| Compound | Symmetry | Case | Method | Remark | Result | observed |
|---|---|---|---|---|---|---|
| Cu2ICl | P-4m2 | - | r2SCAN | - | maximum zone-centre phonon frequency ω_max of the modelled cell 203.6 cm^-1 | - |
| La4Pd2Ag5 | P2/m | (100) surface, slab thickness = 7.4 Å | PET-MAD-S 1.6 (machine-learned potential) | - | γ_surf 1.1 J m⁻² | - |
| In6BiSb2Se3 | C2/m | - | r2SCAN | doubtful: the cell and its end members may not have kept one structure | mixing energy relative to In2SbSe and In2BiSe in the P4/mmm structure 0.201 meV/atom | - |
| Cu2Al | P-3m1 | - | r2SCAN | - | density of states within about 0.2 eV of the Fermi energy 0.214 states/eV per atom | - |
| MoW2Ge3Si3 | Amm2 | - | HSE06 | - | density of states within about 0.4 eV of the Fermi energy 0.091 states/eV per atom | - |
| LaRhSn2 | P21/m | - | HSE06 | - | computed energy band gap 0.0 eV | - |
| Mg2ZrIr3 | Cmmm | - | r2SCAN | - | formation enthalpy -0.7 eV atom⁻¹ | - |
| K2AgAuC4 | Pmmm | - | rMS-RPBEl | doubtful | harmonic average of the effective mass of holes over crystal directions 0.721 mₑ | - |
| Hf3ZrS5Se3 | P3m1 | vanadium at the hafnium position (site 2 of 3), site fraction 1/9 | MS1 | - | total spin magnetic moment of the cell 1.035 μB; largest local spin magnetic moment μ_spin 1.235 μB | - |
| Cd2P3I | C2/c | (010) surface, 13.9 Å film | BEEF-vdW | - | computed energy band gap 0.2 eV | bulk Cd2P3I (C2/c): band gap 1.74 eV (powder) |
| CoPdSi4 | R-3m | neutral palladium vacancy, supercell size: 24 atoms | r2SCAN | - | average outward movement of the atoms coordinating the defect site -0.164 angstrom; largest displacement of a host atom 0.230 angstrom | - |
| CdI2-type nickel(IV) oxide | - | - | LAK | - | computed largest energy gap near the Fermi level 1.490 eV; computed electronic gap between occupied and empty levels 1.490 eV | - |
| VCo3Se4 | P-43m | - | BEEF-vdW | - | formation enthalpy -0.3 eV atom⁻¹ | - |
| SrMgAuAg | R3m | (11-20) surface, 9.4 Å film | r2SCAN+SOC | doubtful: it includes the strain energy of another functional's geometry | γ_surf 0.8 J m⁻² | - |
| Mg2ScZn | P4mm | - | PBEsol | without LO-TO splitting | highest phonon wavenumber at q = 0 (without LO–TO splitting) 239 cm^-1 | - |
| SrAgO2 | P4/mmm | - | PBEsol | doubtful: it relaxed to a cell whose proportions differ from the given one's by over 8% | V/N 15 Å³ per atom | - |
| PdCuAl2 | Fm-3m | (110) surface, slab thickness = 6.4 Å | r2SCAN | doubtful | density of states within about 0.2 eV of the Fermi energy 0.354 states/eV per atom | - |
| SrCu2O3 | Cmmm | titanium at the strontium position, site fraction 1/6 | r2SCAN | doubtful: the cells may be in different spin or electronic states, so their differences needn't come from the stated change | ΔE_sub -0.4 eV | - |
| KAuCdS2 | P2/c | (010) surface, slab thickness = 16.0 Å | vdW-DF-C09 | - | ionisation energy 4.9 eV | - |
| Ni3Ti-type TiPd3 | - | sodium at the titanium position (site 2 of 2), site fraction 1/12 | PBEsol | doubtful: the average over energy may be far from the value at the Fermi level itself, and can even change the other way | density of states within about 0.4 eV of the Fermi energy 0.402 states/eV per atom | - |
| HfPd9Sn2 | P4/mmm | antimony at the tin position, site fraction 1/4 | HSE06 | - | density of states within about 0.4 eV of the Fermi energy 0.200 states/eV per atom | - |
| ScCoFeGe2 | I-4m2 | - | r2SCAN | without LO-TO splitting | highest phonon wavenumber at q = 0 (without LO–TO splitting) 346 cm^-1 | - |
| TaWAu | P4/nmm | (100) surface, 8.2 Å film | LDA | - | work function φ 4.6 eV | - |
| RhPt4Al5 | P4/m | (101) surface, slab thickness = 5.6 Å | r2SCAN+SOC | - | work function φ 4.5 eV | - |
| SnTeS4 | Pmn21 | - | HSE06+D3(BJ) | - | computed smallest direct gap 1.542 eV; harmonic average of the effective mass of holes over crystal directions 0.666 mₑ | - |
| Ba2Zn4InGe3 | P-4m2 | - | PBEsol | - | density of states within about 0.4 eV of the Fermi energy 0.279 states/eV per atom | - |
| Ca2Zn4Al3Sn | C222 | - | r2SCAN | - | density of states within about 0.4 eV of the Fermi energy 0.243 states/eV per atom; arithmetic mean of the Voigt and Reuss shear moduli 48.49 GPa; modulus of elasticity (Hill average) 117.1 GPa; mixing energy relative to CaZn2Al2 and CaZn2Sn2 in the I4/mmm structure -6.527 meV/atom; VRH Poisson's ratio 0.208; polycrystalline longitudinal sound velocity 5.373 km s⁻¹ | - |
| LaPd4Se2 | P42/mnm | - | HISS | - | density of states within about 0.4 eV of the Fermi energy 0.340 states/eV per atom | - |
| β-Sr2GeN2 | - | (110) surface, slab thickness = 7.3 Å | PBEsol | - | conduction band minimum below the vacuum level 2.1 eV | - |
| Mg8La | I4/mmm | (110) surface, slab thickness = 13.6 Å | mBEEF | - | computed energy band gap 0.0 eV | - |
| Ca3Pt8In | Cm | sodium at the calcium position (next to 4 Ca and 12 Pt), site fraction 1/9 | vdW-DF3-opt2 | - | density of states within about 0.4 eV of the Fermi energy 0.440 states/eV per atom | - |
| Bi2Sb2S3 | R-3m | lead at the antimony position, site fraction 1/8 | r2SCAN+D3(BJ) | doubtful | cell parameter along the c axis 40.01 angstrom | - |